DFT results

crystal	symmetry	case	method	remark	result	measured
Hf2SnN	R3m	-	DFT (r2SCAN)	-	electronic density of states near the Fermi level (within about 0.2 eV) 0.345 states/eV per atom; ⟨v_F⟩ 6.891 10⁵ m/s; unscreened plasma energy averaged over polarisation directions 5.309 eV; free-carrier plasma energy in the ab plane 6.084 eV; Drude plasma frequency for light polarized along c 3.245 eV; directionally averaged resistivity–mean free path product 13.12 10⁻¹⁶ Ω m²	-
In4P3Bi	P-43m	-	DFT-PBEsol	-	average volume per atom 28.2 Å³/atom	-
Mg₄PtAu₃Ga₂	No. 5	-	rev-vdW-DF2	doubtful: it includes the strain energy of another functional's geometry	E_f -0.51 eV atom⁻¹	-
Hf₂Mn	No. 139	-	DFT (r2SCAN)	-	electronic density of states near the Fermi level (within about 0.2 eV) 1.138 states/eV per atom; ⟨v_F⟩ 2.791 10⁵ m/s	-
YAlSi	I41md	-	M11-L	-	electronic density of states near the Fermi level (within about 0.2 eV) 0.186 states/eV per atom	-
Zn₆SeSTe₄	No. 23	(010) plane strained biaxially by -1.6%	hybrid DFT (HSE06)	-	length of lattice vector a 4.188 Å; cell parameter along the b axis 7.204 Å; c 18.58 Å; density 6.005 g/cm³; average distance from each atom to its closest neighbor 2.552 Å; distance from sulfur to the closest atom in its first coordination shell 2.442 Å	-
NbMoN	P4/nmm	-	HISS	-	electronic density of states near the Fermi level (within about 0.2 eV) 0.235 states/eV per atom	-
ZrIr₂	No. 65	-	DFT (r2SCAN)	-	E_f -0.86 eV atom⁻¹	-
LiSePS	No. 6	-	PET-OMAD-S (machine-learned potential)	-	average volume per atom 18.4 Å³/atom	-
H₅NBr₂	No. 44	at 4 GPa	DFT (LDA)	-	wavenumber of the lowest-lying optical phonon at the Brillouin zone centre (negative if imaginary) 86.83 cm^-1	-
SnHfSi₂O₈	No. 10	-	DFT (r2SCAN)	-	density 6.675 g/cm³; average distance from each atom to its closest neighbor 1.838 Å; length of lattice vector a 4.506 Å; cell parameter along the b axis 2.950 Å; c 9.011 Å; β angle of the conventional unit cell 91.61 degrees	-
RuCoAl₂	No. 225	-	DFT-PBEsol	-	average volume per atom 12.3 Å³/atom	-
Ag₂ZnPbSe₄	No. 82	-	hybrid DFT (HSE06)	-	calculated electronic band gap 0.32 eV	-
AgPS	No. 62	-	DFT-PBEsol	-	Debye temperature from elastic constants 258.5 K	-
LiScSn₂O₆	No. 146	uniaxial strain ∥ [0001]: +2.4%, transverse dimensions constant	rigid-ion Morse (force field)	-	total energy per atom referenced to zero strain 5.273 meV per atom; σ_uniaxial (tensile > 0) 6.029 GPa	-
Sc₂O₂S	No. 164	uniaxial strain ∥ [0001]: -4.5%	DFT-PBEsol	-	total energy per atom referenced to zero strain 17.12 meV per atom; σ_uniaxial (tensile > 0) -8.923 GPa	-
SrHOI	No. 186	-	DFT (LDA)	-	wavenumber of the lowest-lying optical phonon at the Brillouin zone centre (negative if imaginary) 27.05 cm^-1; mean clamped-ion dielectric constant 3.749; static refractive index n(0) averaged over directions 1.936; birefringence Δn (n_e − n_o) -0.018	-
Ti₂NbAlC₂	No. 186	-	DFT-PBEsol	-	electronic density of states near the Fermi level (within about 0.4 eV) 0.339 states/eV per atom; G_VRH 137.8 GPa; Young's modulus (Voigt–Reuss–Hill average) 329.9 GPa; elastic modulus C11 370.8 GPa; elastic modulus C12 84.12 GPa; elastic modulus C13 101.7 GPa	-
BaRaCaTeO₆	No. 216	-	r2SCAN+D3(BJ)	-	E_f -2.66 eV atom⁻¹	-
Cu₃NbSe₃Te	No. 160	-	WC	-	directionally averaged hole effective mass (harmonic mean) 0.524 m_0	-
fcc Ir	-	(111) plane strained biaxially by -0.8%	MEAM (force field)	-	average volume per atom 14.0 Å³/atom	unstrained Ir (Fm-3m): volume = 14.15 Å³/atom (diffraction)
NaCaP	P-62m	-	DFT (LDA)	-	calculated smallest direct gap 1.258 eV	-
CsRb₂TcO₄	No. 82	-	hybrid DFT (HSE06)	-	calculated electronic band gap 2.21 eV	-
In₄HgSeTe₂	No. 10	at 2 GPa	optPBE-vdW	-	electronic density of states near the Fermi level (within about 0.2 eV) 0.395 states/eV per atom	-